r²SCAN predicts that epsilon-Ti2N (non-spin-polarized) has a ρ_calc of 4.95 g cm⁻³, a cohesion energy of 6.18 eV/atom and a density of states at the Fermi level of 0.454 per eV per atom. Experiment gives Ti2N (P42/mnm) a density of 4.913 g/cm³ (X-ray density).

r²SCAN predicts that Mg2Ni2Sn (P4/mbm) has a ΔE_f of -0.14 eV/atom.

r2SCAN+rVV10 gives SrZnBi2(001) surface (Cmcm) a work function Φ of 3.65 eV.

HSE06 gives AlSe4Cl4 (Pca21) a volume of 32.5 Å3/atom. As measured, AlSe4Cl4 (Pca21) has a volume of 29.23 Å³/atom (diffraction).